NiIrSi2 (nickel iridium silicide) (No. 25)
functional: DFT-r2SCAN
volume per atom: 12 Å³ per atom

Sc-Mg-Pd compound ScMg2Pd (No. 216)
functional: DFT-r2SCAN
volume per atom: 19 Å³ per atom

RbCa2Nb3O10 (P4/mmm)
functional: DFT-r2SCAN
volume per atom: 14 Å³ per atom
measured: volume 13.88 Å³/atom (298 K, diffraction)

Ni5GaP2 (Immm)
functional: DFT-r2SCAN
volume per atom: 12 Å³ per atom

W-Pd-Ga compound WPd6Ga (No. 123)
functional: DFT-r2SCAN
volume per atom: 15 Å³ per atom

Ba3Pd6In5 (Immm)
functional: DFT-r2SCAN
volume per atom: 24 Å³ per atom

PdSnS4 (palladium tin sulfide) (No. 10)
functional: r²SCAN+rVV10
volume per atom: 21 Å³ per atom

Cu2PuI8 (copper plutonium iodide) (No. 12)
functional: r²SCAN+U+rVV10
volume per atom: 39 Å³ per atom

K2ZnBr3Cl (No. 11)
functional: r²SCAN+rVV10
volume per atom: 31 Å³ per atom

V-Mn-Ga compound V6Mn5Ga (No. 71)
functional: DFT-r2SCAN
volume per atom: 14 Å³ per atom

La3Pt2P4 (lanthanum platinum phosphide) (No. 12)
functional: DFT-r2SCAN
volume per atom: 21 Å³ per atom

Sr3Au2P4 (strontium gold phosphide) (No. 12)
functional: DFT-r2SCAN
volume per atom: 23 Å³ per atom

La-Rh-Cu compound La2RhCu (No. 38)
functional: DFT-r2SCAN
volume per atom: 24 Å³ per atom

C6H13ClN2 (Cmc21)
functional: r²SCAN+rVV10
volume per atom: 8 Å³ per atom
measured: volume 8.63 Å³/atom (295 K, diffraction)

Ti-Rh compound TiRh3 (No. 194)
functional: DFT-r2SCAN
volume per atom: 14 Å³ per atom
measured: TiRh3 (Pm-3m): volume 13.96 Å³/atom (diffraction)

HgAl2Br8 (mercury aluminum bromide) (No. 12)
functional: r²SCAN+rVV10
volume per atom: 32 Å³ per atom